Q: What does PBEsol give for trigonal AlFeCu2O4 (P-3m1) (biaxial ε∥ = +3%, (10-10) plane)?
A: The lattice parameter c is 11.72 Å, the density is 5.611 g/cm^3, the mean NN distance is 1.891 Å, the shortest Fe–X distance (X in the first shell) is 1.928 Å, the longest Fe bond length in the first coordination shell is 1.946 Å and the perpendicular strain ε⊥ along the (10-10) normal is -2.618 %.

Task: estimate the r²SCAN+D3(BJ) result for C6H4BrNO (P21) (at 3 GPa) (remark: doubtful: two programs disagree under rVV10).
Answer: lattice parameter c 11.22 Å
In experiments on C6H4BrNO (P21), a = 6.436, b = 3.837, c = 12.878 Å (single crystal, 100 K, single-crystal diffraction, on the paper's own axes).

Task: estimate the r²SCAN result for rhombohedral Co6Hf7 (R-3m) (remark: doubtful).
Answer: lattice parameter c 26.27 Å

Task: estimate the r²SCAN result for kesterite SnZnCu2Se4 (biaxial ε∥ = +1.5%, (110) plane).
Answer: lattice parameter c 11.56 Å, density 5.527 g/cm^3, mean NN distance 2.453 Å, shortest Sn–X distance (X in the first shell) 2.590 Å, longest Sn bond length in the first coordination shell 2.603 Å and perpendicular strain ε⊥ along the (110) normal -1.146 %
Experimentally, unstrained SnZnCu2Se4 (I-4) has a = 5.692, c = 11.344 Å (powder X-ray diffraction) and a density of 5.67 g/cm³.

Q: What does r²SCAN+rVV10 give for rhombohedral graphite (C) (+1% [11-20] uniaxial strain)?
A: The lattice parameter c is 10.03 Å, the density is 2.262 g/cm^3, the mean NN distance is 1.419 Å, the shortest C–X distance (X in the first shell) is 1.419 Å, the longest C bond length in the first coordination shell is 1.428 Å and the mean transverse strain ε_trans is -0.039 %.
Measurements on unstrained C (hex, P63/mmc) find a density of 2.26 g/cm³. Measurements on unstrained C (rhombohedral graphite, R-3m) find a = 2.46, c = 10.061 Å (hexagonal axes, X-ray diffraction).

Task: estimate the HSE06 result for MgCN2 (R-3m) (-1.5% biaxial strain in the (11-20) plane).
Answer: lattice parameter c 13.88 Å, density 2.495 g/cm^3, mean NN distance 1.453 Å, shortest Mg–X distance (X in the first shell) 2.163 Å, longest Mg bond length in the first coordination shell 2.193 Å and perpendicular strain ε⊥ along the (11-20) normal 1.115 %
When unstrained MgCN2 (R-3m) is measured, a = 3.273, c = 14.128 Å (powder X-ray diffraction).

Task: estimate the r²SCAN result for D023 MnPd3 (I4/mmm) (-2% biaxial strain in the (100) plane).
Answer: lattice parameter c 15.29 Å, density 10.52 g/cm^3, mean NN distance 2.705 Å, shortest Mn–X distance (X in the first shell) 2.695 Å, longest Mn bond length in the first coordination shell 2.801 Å and perpendicular strain ε⊥ along the (100) normal 2.749 %
Experiment gives unstrained MnPd3 (I4/mmm) a = 3.913, c = 15.496 Å (diffraction).

Task: estimate the HSE06 result for tetragonal ordered MgSe0.5S0.5 (P-4m2) (-3% [100] uniaxial strain).
Answer: lattice parameter c 5.914 Å, density 2.749 g/cm^3, mean NN distance 2.479 Å, shortest Se–X distance (X in the first shell) 2.542 Å, longest Se bond length in the first coordination shell 2.551 Å and mean transverse strain ε_trans 0.970 %